Calculated properties

Within HSE06 hybrid DFT, TaLi7O6 [#146] (+0.5% (10-10) biaxial strain) is found to have a calculated band gap of 6.12 eV. VTa2S6 [#162] was studied in r2SCAN+D3(BJ), where its calculated band gap equals 0.00 eV. Na2AgAsS4 [#31] was studied in HSE06 hybrid DFT, where its calculated band gap equals 2.71 eV. Within LC-ωPBE, Bi4Ba3O9 [#155] is found to have a calculated band gap of 6.67 eV. Cd4SeSPo2 [#42] was studied in DFT-LDA, where its calculated band gap equals 0.00 eV. ZrHf4S6Se4 [#156] (at p = 0.5 GPa) was studied in B1WC, where its calculated band gap equals 1.33 eV. CuCsF6 [#148] ((10-10) in-plane biaxial strain of +1.5%, no out-of-plane cell relaxation) was studied in DD-RSH-CAM, where its calculated band gap equals 6.21 eV. Within AM05, cubic monocalcium silicate perovskite (-1.5% (001) biaxial strain) is found to have a calculated band gap of 3.98 eV. Within HSE06 hybrid DFT, PbSn3Rh2 [#42] is found to have a calculated band gap of 0.00 eV. Within r2SCAN meta-GGA, GaPt2S3 [#8] (at the lattice parameters of Ni2GaS3) is found to have a calculated band gap of 0.00 eV. NiCaO3 [#221] was studied in r2SCAN+rVV10, where its calculated band gap equals 0.00 eV. Within HSE06 hybrid DFT, Bi2GdO4Cl [#123] (-2% (001) biaxial strain) is found to have a calculated band gap of 2.61 eV. When unstrained Bi2GdO4Cl (P4/mmm) is measured, the band gap is 2.34 eV (powder, diffuse reflectance).